## tetragonal AgIn2 [I4/mmm, #139]
SevenNet-0 (machine-learned potential) results
mean atomic volume: 23.1 Å³ per atom
experiment: AgIn2 (I4/mcm): volume = 22.17 Å³/atom (diffraction)

## orthorhombic CaSrTi2O6 [Pmm2, #25]
rigid-ion Morse (force field) results
remark: doubtful
mean atomic volume: 11.7 Å³ per atom